First-principles data

* CuWO3 (space group Pm-3m): DFT (PBE) (remark: without LO-TO splitting) highest phonon wavenumber at q = 0 (without LO–TO splitting) 623 1/cm
* cubic perovskite GeO3Ti: DFT (PBEsol) (remark: without LO-TO splitting) highest phonon wavenumber at q = 0 (without LO–TO splitting) 584 1/cm
* CsCl-type RbBr (space group Pm-3m): optB88-vdW (remark: without LO-TO splitting) highest phonon wavenumber at q = 0 (without LO–TO splitting) 83 1/cm; vs expt.: RbBr (Fm-3m): highest zone-centre phonon 88 cm⁻¹ (film, far-infrared transmission)
* AlBNP (space group #187): PET-OMAD-S+D3(BJ) (machine-learned potential) (remark: without LO-TO splitting) highest phonon wavenumber at q = 0 (without LO–TO splitting) 1009 1/cm
* GeSb4SnTe8 (space group #8): PET-OMAD-S (machine-learned potential) (remark: without LO-TO splitting) highest phonon wavenumber at q = 0 (without LO–TO splitting) 158 1/cm
* Br3Cl3Cs2Ge2 (space group #115): PET-OMAD-S (machine-learned potential) (remark: without LO-TO splitting) highest phonon wavenumber at q = 0 (without LO–TO splitting) 190 1/cm
* wurtzite gallium(III) arsenide, -1.2% biaxial strain in the (0001) plane: Tersoff (force field) (remark: without LO-TO splitting) highest phonon wavenumber at q = 0 (without LO–TO splitting) 356 1/cm; vs expt.: GaAs (P63mc): highest zone-centre phonon 267 cm⁻¹ (nanostructure, Raman scattering at room temperature)
* 1T-platinum(IV) selenide (space group #164), at 1.5 GPa: DFT-LDA (remark: without LO-TO splitting) highest phonon wavenumber at q = 0 (without LO–TO splitting) 222 1/cm
* CdMn (space group #221): RPBE (remark: not the ground state; without LO-TO splitting) highest phonon wavenumber at q = 0 (without LO–TO splitting) 160 1/cm
* Co6Si3Sn3Ti (space group #156): PET-OMat-S (machine-learned potential) (remark: without LO-TO splitting) highest phonon wavenumber at q = 0 (without LO–TO splitting) 381 1/cm
* platinum(IV) sulfide (PtS2) (space group #164): DFT-LDA (remark: without LO-TO splitting) highest phonon wavenumber at q = 0 (without LO–TO splitting) 347 1/cm; vs expt.: PtS2 (P-3m1): highest zone-centre phonon 343 cm⁻¹ (film, Raman)
* Co3Cu (space group P-6m2): PET-OMat-S (machine-learned potential) (remark: without LO-TO splitting) highest phonon wavenumber at q = 0 (without LO–TO splitting) 277 1/cm
* MgZnGe2O6 (space group R3): DFT-LDA (remark: without LO-TO splitting) highest phonon wavenumber at q = 0 (without LO–TO splitting) 701 1/cm
* GeLaPt2Sn (space group #25): PET-MAD-S 1.6 (machine-learned potential) (remark: without LO-TO splitting) highest phonon wavenumber at q = 0 (without LO–TO splitting) 208 1/cm
* AuInP2 (space group #115): DFT (PBE) (remark: without LO-TO splitting) highest phonon wavenumber at q = 0 (without LO–TO splitting) 332 1/cm
* W2MoSi6 (space group C222): r2SCAN meta-GGA (remark: without LO-TO splitting) highest phonon wavenumber at q = 0 (without LO–TO splitting) 424 1/cm